Volume, by material and method

LaCrOS2 (Pnma). Calculations give 17.46 Å³/atom with r²SCAN+rVV10, 17.68 Å³/atom with r2SCAN meta-GGA and 17.71 Å³/atom with GGA-PBE. In the lab it is 17.41 Å³/atom (diffraction).

C3H6Cl4N3O2P3 (Cmc21). Calculations give 14.21 Å³/atom with r²SCAN+rVV10. Measurements give 15.17 Å³/atom (293 K, diffraction).

Na2Al2Sb3 (P21/c). Calculations give 27.77 Å³/atom with r²SCAN+rVV10. In the lab it is 28.07 Å³/atom (293 K, diffraction).

zinc-blende GaP (F-43m). Calculations give 21 Å³/atom with BEEF-vdW, 20.42 Å³/atom with HSE06 hybrid DFT, 20.86 Å³/atom with PBE+SOC, 20.88 Å³/atom with GGA-PBE and 20.09 Å³/atom with GGA-PBEsol. Measurements give 20.24 Å³/atom (diffraction).

two-layer pseudowollastonite (CaSiO3) (C2/c). Calculations give 13.14 Å³/atom with r²SCANh, 13.76 Å³/atom with MACE-MPA-0 (machine-learned potential), 13.12 Å³/atom with GGA-PBEsol, 13.04 Å³/atom with r²SCAN+rVV10 and 13.31 Å³/atom with HSE06 hybrid DFT. Measurements give 13.27 Å³/atom (diffraction).

ScAgSn (Ima2). Calculations give 21.6 Å³/atom with GGA-PBE, 21.27 Å³/atom with r2SCAN meta-GGA and 20.97 Å³/atom with r²SCAN+rVV10. Experiment gives 20.96 Å³/atom (293 K, diffraction).

C24H16S2 (P21/c). Calculations give 9.928 Å³/atom with HSE06+D3, 9.711 Å³/atom with PET-MAD-S 1.6+D3(BJ) (machine-learned potential), 9.728 Å³/atom with r²SCAN+D3(BJ)-ATM and 9.613 Å³/atom with rVV10. In the lab it is 10.14 Å³/atom (293 K, diffraction).

Ge4Se9 (Pca21). Calculations give 29.17 Å³/atom with r²SCAN+rVV10, 29.71 Å³/atom with r²SCAN+D4 and 27.41 Å³/atom with HSE06+D3. Experiment gives 28.94 Å³/atom (291 K, diffraction).

KNbSi2O7 (P4bm). Calculations give 14.22 Å³/atom with r2SCAN meta-GGA and 14.27 Å³/atom with HSE06 hybrid DFT. Experiment gives 14.13 Å³/atom (diffraction).

Ba5Sn3 (I4/mcm). Calculations give 44.15 Å³/atom with r2SCAN meta-GGA. Experiment gives 42.66 Å³/atom (diffraction).

C14H24Br3CoN4 (P-1). Calculations give 9.36 Å³/atom with r²SCAN+rVV10. In the lab it is 9.76 Å³/atom (100 K, diffraction).

double perovskite NaLa2IrO6. Calculations give 13.19 Å³/atom with r²SCAN+rVV10, 13.72 Å³/atom with GGA-PBE and 13.38 Å³/atom with r2SCAN meta-GGA. Measurements give 13.35 Å³/atom (diffraction).

cyanospinel K2Cd(CN)4. Calculations give 25.23 Å³/atom with GGA-PBE, 24.82 Å³/atom with HSE06 hybrid DFT, 22.01 Å³/atom with DFT-LDA, 24.19 Å³/atom with r2SCAN meta-GGA and 24.8 Å³/atom with PBE0. In the lab it is 24.06 Å³/atom (diffraction).

Sc2MgGa2 (P4/mbm). Calculations give 19.4 Å³/atom with GGA-PBEsol, 19.89 Å³/atom with r2SCAN meta-GGA, 20.14 Å³/atom with MACE-MPA-0 (machine-learned potential), 19.72 Å³/atom with SCAN and 20.14 Å³/atom with GGA-PBE. Measurements give 20.07 Å³/atom (293 K, diffraction).

C6H8N10 (P21/c). Calculations give 9.6 Å³/atom with r²SCAN+D4 and 9.4 Å³/atom with r²SCAN+rVV10. In the lab it is 9.92 Å³/atom (100 K, diffraction).

Na2Ba3Cr4F20 (P21/c). Calculations give 14.04 Å³/atom with r²SCAN+U. Experiment gives 14.05 Å³/atom (diffraction).